{"compound": "D022 niobium trialuminide", "space_group": "I4/mmm, No. 139", "system": "uniaxial [100] strain of -1.5%", "method": "MS-B86bl", "volume [Å³/atom]": 16}
{"compound": "VMoSb₄", "space_group": "Cm, No. 8", "method": "AM05", "volume [Å³/atom]": 21}
{"compound": "BeCd₅S₄Se₂", "space_group": "Cm, No. 8", "method": "GGA-PBEsol", "volume [Å³/atom]": 24}
{"compound": "RbLuSe₂", "space_group": "R-3m, No. 166", "method": "GGA-PBEsol", "volume [Å³/atom]": 29, "experimental value": "volume = 29.06 Å³/atom (153 K, diffraction)"}
{"compound": "La4Ga2Al4SnGe", "space_group": "Imm2", "method": "r²SCAN", "volume [Å³/atom]": 25}
{"compound": "Sn₂GePb₅", "space_group": "Pm, No. 6", "method": "GGA-PBEsol", "volume [Å³/atom]": 37}
{"compound": "Mg₃Y₆Al₂In", "space_group": "Immm, No. 71", "method": "GGA-PBEsol", "volume [Å³/atom]": 25}
{"compound": "lithium strontium orthosilicate", "space_group": "I-42m, No. 121", "method": "OFR2", "volume [Å³/atom]": 11}
{"compound": "TaRh₂Al", "space_group": "P4/mmm, No. 123", "method": "rSCAN", "volume [Å³/atom]": 14}
{"compound": "FePd2Al3", "space_group": "P-3m1", "method": "HISS", "remark": "not the ground state; doubtful", "volume [Å³/atom]": 14}
{"compound": "CdInAlSe3Te", "space_group": "P1", "method": "r²SCAN", "volume [Å³/atom]": 29}
{"compound": "LaAlCO", "space_group": "R-3m", "method": "SevenNet-l3i5+D3(BJ) (machine-learned potential)", "volume [Å³/atom]": 15}